Computed values

According to LDA, rock-salt NbC (space group Fm-3m) has a volume per atom of 11 Å³/atom. Measurements on it find a volume of 11.16 Å³/atom (diffraction).

At the PBE level, BaSrZr2O6 (space group Imm2) (remark: doubtful: the cell may not be fully relaxed) shows an E_f of -3.3 eV atom⁻¹.

According to PBE, Cu2InAlS4 (space group I-4) (biaxially strained by -1% in the (001) plane) has a theoretical smallest direct gap of 0.741 eV.

According to PET-OMat-S (machine-learned potential), Sr2TaSnO6 (space group P4/mmm) has a volume per atom of 14 Å³/atom.